Computed values

CaIrRh in Imma, No. 74 was studied in MS-B86bl, where its enthalpy of formation equals -0.34 eV atom⁻¹. B2NP in R3m, No. 160 (under biaxial strain of +3% in the (10-10) plane) was studied in QSGW, where its calculated direct band gap equals 2.143 eV. When Sc2RuIn (P4/mmm) at ambient pressure is measured, the volume is 19.23 Å³/atom (293 K, diffraction). Sc2RuIn in P4/mmm, No. 123 (at 1.5 GPa) was studied in GGA-PBEsol, where its average volume per atom equals 18.6 A^3/atom. Within PET-OMAD-S (machine-learned potential), Ti2NbAl5 in Pmmm is found to have an enthalpy of formation of -0.40 eV atom⁻¹. Within DFT-LDA, LiZrIrSn in F-43m, No. 216 is found to have a CBM effective mass of 0.51 m_e. Within MACE-MPA-0 (machine-learned potential), Ta5Mo3 in P4/mmm is found to have a lowest Γ-point phonon frequency excluding acoustic modes (imaginary reported as negative) of 47.53 1/cm. LaTiNi2Zn in I-4m2, No. 119 was studied in r²SCAN, where its average volume per atom equals 17.3 A^3/atom. Within GGA-PBEsol, Ca2In3GaTe8 in Pm, No. 6 (+3.6% equibiaxial strain in (010), other strain components zero) (remark: without LO-TO splitting) is found to have a maximum zone-center phonon frequency (no LO-TO splitting) of 200 1/cm. half-Heusler TiPtGe in F-43m was studied in PET-OMat-S+D3(BJ) (machine-learned potential), where its average volume per atom equals 17.4 A^3/atom. Within GAM, NbOsSb in F-43m is found to have a ν_VRH of 0.307, a longitudinal sound velocity vl (polycrystalline) of 4.944 km/s, a polycrystalline transverse sound velocity of 2.607 km/s and a θD^el of 321.1 K. Within HSE, Sr2Bi2O7 in Imma (-1.6% uniaxial strain along [001]) is found to have a calculated direct band gap of 1.989 eV, a strain energy Es of 2.078 meV per atom and a uniaxial stress σ (positive in tension) of -2.779 GPa. PdPtSi in F-43m, No. 216 was studied in DFT-LDA, where its calculated bandgap equals 0.00 eV. BaSr2ZrAl2O9 in P-3m1, No. 164 was studied in GGA-PBEsol, where its average volume per atom equals 12.2 A^3/atom. Within GGA-PBEsol, Ba2SrMg2Sb4 in C2/m, No. 12 (remark: without LO-TO splitting) is found to have a maximum zone-center phonon frequency (no LO-TO splitting) of 236 1/cm. Within PBEsol+DMFT, CoGaS in Pmn2_1, No. 31 is found to have a maximum long-time d-shell magnetic moment in the paramagnetic phase of 0.180 μB, a largest equal-time local magnetic moment of any d shell of 1.408 μB and a quasiparticle mass enhancement factor m*/mb of 1.302. Within r2SCAN+D3(BJ)-ATM, BaSrCdAs2 in Cmc21 is found to have a hole eff. mass (directional harmonic avg.) of 0.292 m_e.